First-principles data

When tetragonal ZnMnLa6N2 (space group I4/mmm, No. 139) (-1.2% (110) biaxial strain) is calculated with HSE06, the net magnetic moment μ is 0.21 μ_B/atom.

We ran HSE06 on hexagonal Au3Ru (space group P-6m2, No. 187) and found that its net magnetic moment μ is 0.50 μ_B/atom.

When trigonal MnScNaCl6 (space group P312, No. 149) is calculated with HSE06, the net magnetic moment μ is 0.56 μ_B/atom.

We ran AM05 on rhombohedral Ni3Pt (space group R-3m, No. 166) and found that its net magnetic moment μ is 0.57 μ_B/atom. Measurements on Ni0.75Pt0.25 (alloy) find a saturation moment per atom of 0.44 μB.

When orthorhombic VCa2O3 (space group Immm, No. 71) is calculated with vdW-DF-cx, the net magnetic moment μ is 0.00 μ_B/atom.

We ran r²SCAN on L12 Pt3Fe (uniaxial [110] strain of +3%, laterally clamped) (remark: not the ground state) and found that its net magnetic moment μ is 1.20 μ_B/atom. In the lab, unstrained Fe0.25Pt0.75 (alloy, Fm-3m) shows a saturation moment per atom of 0.94 μB (4.2 K, magnetization).

We ran HSE06 on hexagonal VTe2 (vanadium ditelluride) (space group P-6m2, No. 187) (-1% (0001) biaxial strain) and found that its net magnetic moment μ is 0.33 μ_B/atom.

We ran PBEsol on beta-erbium dihydride and found that its net magnetic moment μ is 0.82 μ_B/atom.

When NbCr3C4 (space group Pm-3m) is calculated with r2SCAN+SOC, the net magnetic moment μ is 0.80 μ_B/atom.

When monoclinic ZnCu2Cd3O6 (space group C2, No. 5) is calculated with PBEsol+SOC, the net magnetic moment μ is 0.14 μ_B/atom.

We ran HSE06+D3(BJ) on 1T-VSe2 (space group P-3m1) (+3% shear strain between [1-100] and [11-20]) (remark: doubtful: the cells may be in different spin or electronic states, so their differences needn't come from the stated change) and found that its net magnetic moment μ is 0.38 μ_B/atom.

When HfMnRu2 (space group P4/mmm) is calculated with HSE06, the net magnetic moment μ is 0.89 μ_B/atom.

When CuGeF6 (space group P-1) is calculated with r2SCAN+rVV10, the net magnetic moment μ is 0.12 μ_B/atom.

When tetragonal Li8Cr (space group I4/mmm, No. 139) (lattice parameters set to CrAu8 values) is calculated with HSE06, the net magnetic moment μ is 0.56 μ_B/atom.

We ran HSE06 on cubic ZnCo4Sc (space group F-43m, No. 216) (+3% [111] uniaxial strain) and found that its net magnetic moment μ is 1.07 μ_B/atom.

We ran PBEsol on orthorhombic CuCo3Ti4 (space group Pmmm, No. 47) and found that its net magnetic moment μ is 0.10 μ_B/atom.

When tetragonal RuMnTiHf (space group P4mm, No. 99) is calculated with r2SCAN+SOC, the net magnetic moment μ is 0.17 μ_B/atom.

When tetragonal Fe2TbB2 (space group I4/mmm, No. 139) is calculated with PBEsol+SOC, the net magnetic moment μ is 1.39 μ_B/atom.

When L12 Pd3Cr (-0.5% [001] uniaxial strain) is calculated with MS0, the net magnetic moment μ is 0.00 μ_B/atom.

We ran HSE06 on tetragonal AlFe6Ge (space group P4/mmm, No. 123) (remark: doubtful: it relaxed to a cell whose proportions differ from the given one's by over 8%) and found that its net magnetic moment μ is 2.18 μ_B/atom.

We ran N12 on rhombohedral AlCoIrTa (space group R3m, No. 160) and found that its net magnetic moment μ is 0.00 μ_B/atom.

When orthorhombic Mn2LaGe2 (space group Fmmm, No. 69) is calculated with HSEsol, the net magnetic moment μ is 1.65 μ_B/atom. When Mn2LaGe2 (ThCr2Si2 type, I4/mmm) is measured, the saturation moment per atom is 0.6 μB (powder, 4.2 K, at 20 kOe, Faraday method).

When tetragonal Fe2La2O3S2 (space group I4/mmm, No. 139) is calculated with r²SCAN, the net magnetic moment μ is 0.89 μ_B/atom.

We ran HSE06 on Mg2NiO3 (space group Immm) (-1% uniaxial strain along [100]) and found that its net magnetic moment μ is 0.00 μ_B/atom.

We ran LDA on monoclinic NiCuO2 (space group C2/m, No. 12) (-1% (001) biaxial strain) and found that its net magnetic moment μ is 0.24 μ_B/atom.

When ScRuCo2C (space group P4/mmm) (-1% biaxial strain in the (001) plane) is calculated with PBEsol, the net magnetic moment μ is 0.18 μ_B/atom.

When rutile vanadium dioxide (space group P42/mnm, No. 136) is calculated with HSE06, the net magnetic moment μ is 0.33 μ_B/atom.

We ran r²SCAN on cubic Co4YMg (space group F-43m, No. 216) and found that its net magnetic moment μ is 0.93 μ_B/atom.

We ran AM05 on rhombohedral RhSrF6 (space group R-3, No. 148) and found that its net magnetic moment μ is 0.13 μ_B/atom.

When orthorhombic Cu2NiRh (space group Pmm2, No. 25) is calculated with optPBE-vdW, the net magnetic moment μ is 0.26 μ_B/atom.

We ran vdW-DF-cx on RhNi2Co3 (space group P4/mmm) and found that its net magnetic moment μ is 1.18 μ_B/atom.

We ran r²SCAN on TaVIr2O8 (space group Immm) and found that its net magnetic moment μ is 0.05 μ_B/atom.